Simulation summary

Calculations on neutral antisite palladium on the platinum sublattice in orthorhombic Sc5PtPd2 (space group Fmmm) (32-atom cell) with TM yield a N(E) within ~0.4 eV of EF of 1.127 states/eV per atom. With v2-sregTM, we obtain for Pt2PdGe (space group Fmmm) a N(E) within ~0.4 eV of EF of 0.355 states/eV per atom. Calculations on cubic Sr4Zn (space group Pm-3m) with N12 yield a N(E) within ~0.4 eV of EF of 1.293 states/eV per atom. With HSE06, we obtain for orthorhombic RuPdGaAl (space group Pmmm) a N(E) within ~0.4 eV of EF of 0.192 states/eV per atom. With GFN1-xTB (tight binding), we obtain for neutral antisite carbon on the germanium sublattice (site 3 of 6) in monoclinic Ge6Si5C3 (space group Cm) (28-atom cell) a N(E) within ~0.4 eV of EF of 0.090 states/eV per atom. Calculations on a tantalum dopant on a scandium site in monoclinic ScTi2InC (space group P2/m) (1 in 6) with r²SCAN-L yield a N(E) within ~0.4 eV of EF of 0.702 states/eV per atom. Calculations on tetragonal MnCuO2 (space group I4_122) with PBEsol+SOC yield a N(E) within ~0.4 eV of EF of 0.504 states/eV per atom, a maximum site-projected spin moment of 3.312 μ_B and a maximum magnitude of the site-projected orbital moment of 0.014 μ_B. In experiments on MnCuO2 (triclinic, magnetically ordered, P-1), the ordered moment is 3.05 μB (powder, for Mn, earlier neutron diffraction). Calculations on tetragonal TaNbSi2P2 (space group P4mm) with HSE06 yield a N(E) within ~0.4 eV of EF of 0.178 states/eV per atom. Calculations on a cadmium dopant on a magnesium site in cubic Mg2Sc6CO (space group Fm-3m) (1 in 6) with PBEsol yield a N(E) within ~0.4 eV of EF of 0.924 states/eV per atom. Calculations on TiAlIr2Co8 (space group P-4m2) with PBEsol yield a N(E) within ~0.4 eV of EF of 1.251 states/eV per atom, a spin polarisation in the vicinity of the Fermi level of -55.44 %, a maximum site-projected spin moment of 1.506 μ_B and a formation energy referenced to the F-43m phases of TiIrCo4 and AlIrCo4 of 1.767 meV/atom. Calculations on a magnesium dopant on a titanium site in tetragonal ordered Zr0.5Ti0.5Fe (space group P4/mmm) (1 in 8) with PBEsol yield a N(E) within ~0.4 eV of EF of 0.536 states/eV per atom. Calculations on Ag substituting for Cu (site 2 of 3) in MnPd4Cu3 (space group P4/mmm) (1 in 12) with r²SCAN+rVV10 (remark: not the ground state) yield a N(E) within ~0.4 eV of EF of 0.358 states/eV per atom, a spin polarisation in the vicinity of the Fermi level of -0.31 %, a total spin magnetic moment of the cell of 18.94 μ_B and a maximum site-projected spin moment of 4.234 μ_B. With PBEsol, we obtain for a tin dopant on a magnesium site in monoclinic Mg2LaPt2 (space group P2/m) (1 in 12) a N(E) within ~0.4 eV of EF of 0.539 states/eV per atom. With PBEsol, we obtain for neutral antisite gold on the indium sublattice (9-fold site) in hexagonal Ni3AuIn2 (space group P-6m2) (36-atom cell) a N(E) within ~0.4 eV of EF of 0.879 states/eV per atom. Calculations on CaFeCoC2 (space group I-4m2) with r²SCAN+SOC yield a N(E) within ~0.4 eV of EF of 0.401 states/eV per atom. With r²SCAN+SOC, we obtain for orthorhombic ordered Sc2Te0.5Se0.5 (space group Cmcm) a N(E) within ~0.4 eV of EF of 0.795 states/eV per atom. With PBEsol, we obtain for the neutral arsenic self-interstitial in tetragonal La2Ir4CuAs3 (space group P-4m2) (30-atom cell) a N(E) within ~0.4 eV of EF of 0.521 states/eV per atom. With PBEsol, we obtain for an iridium dopant on a cobalt site in monoclinic Ti4CoAl3 (space group Cm) (1 in 5) a N(E) within ~0.4 eV of EF of 0.943 states/eV per atom. With HSE06, we obtain for a neutral vacant aluminum site in rhombohedral Ba2Mg3Al (space group R-3m) (24-atom cell) a N(E) within ~0.4 eV of EF of 0.688 states/eV per atom. With r2SCAN, we obtain for orthorhombic Ag2AuCu5 (space group Cmmm) a N(E) within ~0.4 eV of EF of 0.263 states/eV per atom and a formation energy referenced to the Cmmm phases of Au3Cu5 and Ag3Cu5 of -0.970 meV/atom. With LDA, we obtain for hexagonal YZrZn6 (space group P-6m2) a N(E) within ~0.4 eV of EF of 0.452 states/eV per atom. With HSE06, we obtain for a neutral Co vacancy (site 2 of 3) in FeCo5Ni12 (space group Cmmm) (36-atom cell) a N(E) within ~0.4 eV of EF of 0.323 states/eV per atom, a spin polarisation in the vicinity of the Fermi level of -39.16 %, a total spin magnetic moment of the cell of 41.57 μ_B and a maximum site-projected spin moment of 3.315 μ_B. Calculations on a carbon dopant on an oxygen site (site 1 of 2) in tetragonal Cu4O3 (space group I4_1/amd) (1 in 12) with HSE06 yield a N(E) within ~0.4 eV of EF of 0.025 states/eV per atom, a spin polarisation in the vicinity of the Fermi level of -43.46 %, a total spin magnetic moment of the cell of 4 μ_B and a maximum site-projected spin moment of 0.717 μ_B. Calculations on an oxygen dopant on a nitrogen site (next to 1 Hf and 5 Ti) in tetragonal HfTi2VN4 (space group P4mm) (1 in 16) with r2SCAN yield a N(E) within ~0.4 eV of EF of 0.529 states/eV per atom.